Simulation summary

Within r2SCAN, HfZr3S8 (Cmmm) is found to have a ρ_calc of 4.848 g cm⁻³, a mean nearest-neighbor separation of 2.667 angstrom, a lattice constant a of 8.540 angstrom, a b-axis length of 12.50 angstrom, a lattice parameter c of 4.547 angstrom and an average of the 4 shortest interatomic distances from the S site of 2.703 angstrom.

Within GW (G0W0@PBE), Mg2PBr (R3m) is found to have a calculated lowest direct bandgap of 1.371 eV.

Within LDA, Al2GaN3 (C222) (remark: doubtful) is found to have an electron effective mass m* of 0.37 mₑ.

Within MACE-MPA-0 (machine-learned potential), FeCo7 (Fmmm) (remark: without LO-TO splitting) is found to have a top zone-centre optical mode of 221 cm-1.

Within rVV10, ZrHf2SSe5 (P3m1) (-0.5% uniaxial strain along [0001]) is found to have a V/N of 25 A^3/atom.

Within GFN1-xTB (tight binding), Ge5Si9 (R3m) (+1% biaxial strain in the (10-10) plane, other dimensions held) (remark: doubtful: the gap is so narrow that the bands may be inverted) is found to have a reciprocal of the direction-averaged inverse hole effective mass of 0.264 mₑ.

ordered RuGe0.75Sn0.25 (R3) (ε_biax = +1.6% in the (0001) plane) was studied in PBEsol, where its (0001) out-of-plane strain equals -1.171 %.

Within GFN1-xTB (tight binding), ordered Hf0.25Ti0.75C (C2/m) is found to have a V/N of 10 A^3/atom.

Within PBE, VSbO2Se2 (Cmmm) is found to have a magnetic moment of 0.0 μ_B/atom.

HfSrO3 (Imma) (uniaxially strained by -1% along [100]) was studied in PBEsol, where its calculated lowest direct bandgap equals 4.036 eV. As measured, HfSrO3 (Pnma) has a band gap of 6.1 eV (film, spectroscopic ellipsometry).

Within PBEsol, a sheet of PbSeO3 (+1.5% in-plane biaxial strain) is found to have a CBM depth below vacuum of 2.3 eV.

ordered W0.5Mo0.5Si2 (P2) (+1.5% equibiaxial strain in (100), other strain components zero) was studied in PBEsol, where its calculated energy band gap equals 0.0 eV.

Within PBEsol, Ga2InScO6 (P3m1) is found to have an electron effective mass m* of 0.24 mₑ.

Within PBEsol, Hf2SrBaO6 (Amm2) is found to have an electron effective mass m* of 0.58 mₑ.

Nb2Ta2Hf3N7 (R3m) was studied in PET-OMAD-S (machine-learned potential), where its bulk modulus K equals 276 GPa.

monoclinic AlNbO4 (C2/m) (+1.5% biaxial strain in the (100) plane) was studied in optB86b-vdW (remark: doubtful), where its electron effective mass m* equals 1.36 mₑ.